DFT results

When cubic barium fluoride (space group Fm-3m) is calculated with PBEsol+D3 (remark: without LO-TO splitting), the top zone-centre optical mode is 249 1/cm. Experimentally, it has a highest zone-centre phonon of 240.9 cm⁻¹ (fluorite, single crystal, 300 K, Raman spectroscopy). We ran PBEsol on BAlPSb (space group P3m1) (remark: without LO-TO splitting) and found that its top zone-centre optical mode is 660 1/cm. We ran MACE-MPA-0 (machine-learned potential) on Al2PAs (space group R-3m) (remark: without LO-TO splitting) and found that its top zone-centre optical mode is 286 1/cm. When In3P2Sb (space group I-4m2) is calculated with PBEsol (remark: without LO-TO splitting), the top zone-centre optical mode is 300 1/cm. Experiment gives In3P2Sb (alloy, F-43m) a highest zone-centre phonon of 295 cm⁻¹ (film, room-temperature Raman scattering).